Simulation summary

| Formula | Symmetry | System | Theory | Result | lab value |
|---|---|---|---|---|---|
| AlIn3N2P2 | Cm | - | PET-OMat-S (machine-learned potential) | alloy formation enthalpy from the Pmc21 parent compounds In₂NP and Al₂NP 41.77 meV atom⁻¹ | - |
| AlGa₃N₄ | P3m1 | C on the N site (CN) (site 4 of 4), 1 in every 16 substituted | PBEsol | substitution energy 3.6 eV | - |
| β-Mn₂O₇V₂(110) slab | - | 5.1 Å slab | PBE+U | calculated band gap Eg 2.2 eV | bulk Mn2O7V2 (beta, monoclinic thortveitite-like, C2/m): band gap = 1.75 eV (powder, UV-vis diffuse reflectance) |
| AlIn3N4 | P-43m | Pb substituting for Al, 1 in 4 | r²SCAN | a 4.898 Å; mean dopant-site bond length (CN = 4) 2.244 Å; change in average atomic volume 3.871 % | - |
| CoNiPt(010) slab | Imm2 | 8.9 Å slab | PBEsol | E_surf 2.6 J/m^2 | - |
| Nb(001) slab | - | 11.4 Å slab | PBE | density of states within about 0.2 eV of the Fermi energy 1.189 states/eV per atom | - |
| Li₂NbO₆Ta | R3 | - | HSE06@PBE | calculated band gap Eg 5.5 eV | - |
| AlN | - | neutral vacancy on the N sublattice (VN), 36-atom supercell, Al-rich conditions | PBEsol | formation energy E_f 3.1 eV | - |
| O₂PbSn | Imma | atomically thin sheet, 2 ML | PBE0@PBE | calculated Eg (direct) 2.811 eV | - |
| hexagonal MoSi₂(112̄0) slab | - | 6.1 Å slab | r²SCAN | E_surf 2.2 J/m^2 | - |
| wurtzite TeZn(101̄0) slab | P6₃mc | 15.1 Å slab | PBE | conduction band minimum below the vacuum level 3.7 eV | TeZn (zincblende, F-43m): electron affinity = 3.53 eV |
| Ge₂SbV(112̄0) slab | R3m | 3.6 Å slab | PBE | IP 4.7 eV | - |